Computed values

HSE06 run on α-UO3 (space group P-3m1) finished: calculated band gap = 3.1 eV [measured: UO3 (P-3m1): band gap 2.26 eV (film, UV-vis spectroscopy)]
vdW-DF2 run on Hf3TiSe8 (space group R-3m) (remark: doubtful: the gap is so narrow that the bands may be crossed or inverted) finished: calculated band gap = 0.1 eV
HSE06 run on AlB3N3Sb (space group P-6m2), on the lattice of AlB3N3As finished: calculated band gap = 0.0 eV
HSE06+D3 run on ordered Mo0.5W0.5S1.75Te0.25 (space group P3m1), +1.6% uniaxial strain along [11-20] finished: calculated band gap = 0.8 eV
HSE06 run on Mg2Be3S4Se (space group Imm2) finished: calculated band gap = 3.4 eV
rVV10 run on CI2Se4 (space group Pna2_1), at 6 GPa finished: calculated band gap = 0.8 eV
SOGGA run on Ti6C (space group P-31m) finished: calculated band gap = 0.0 eV
r2SCAN+D3(BJ) run on C10H8BCl2N2 (space group P-1) (remark: doubtful: the gap is so narrow that the bands may be crossed or inverted) finished: calculated band gap = 0.1 eV
PBE0 run on ZnZrF6 (space group R-3m), on the lattice of CdZrF6 finished: calculated band gap = 9.1 eV
GW (G₀W₀@r2SCAN) run on SbInO3 (space group Pnma), +3.6% shear strain between [010] and [001] finished: calculated band gap = 2.9 eV
LDA run on CsYbS2 (space group P63/mmc) finished: calculated band gap = 0.0 eV
DD-RSH-CAM run on C26H18N4Ni (space group Cmc2_1), at 1.5 GPa finished: calculated band gap = 2.8 eV
HSE06 run on V8CrMo3 (space group C2/m), +1% biaxial strain in the (100) plane finished: calculated band gap = 0.0 eV
HSE06 run on CoCrS2Br2, freestanding sheet, +1% uniaxial strain along a shortest lattice vector finished: calculated band gap = 1.4 eV
optB86b-vdW run on Hf2ZrCrN4 (space group Pmmm) finished: calculated band gap = 0.0 eV
HSE06 run on Al2Ga2Sb3As (space group P3m1) finished: calculated band gap = 0.6 eV
HSE06 run on Pb3Cd2S3Te2 (space group R3m) finished: calculated band gap = 1.1 eV
HSEsol run on AgCuCdSiTe4 (space group I-4), +0.8% biaxial strain in the (001) plane finished: calculated band gap = 1.0 eV
HSEsol run on WPd2Se6 (space group C2/m) finished: calculated band gap = 0.0 eV
LDA run on Ti3PbO (space group Pm-3m) finished: calculated band gap = 0.0 eV
GW (G₀W₀@r2SCAN) run on CuAg2NbS3Te (space group Cc) finished: calculated band gap = 2.4 eV
PBEsol run on Ti2Si (space group I4/mcm) finished: calculated band gap = 0.0 eV
HSE06 run on LaInOSe2 (space group P4/nmm) finished: calculated band gap = 1.8 eV
MS-PBEl run on TaCu8 (space group I4/mmm) finished: calculated band gap = 0.0 eV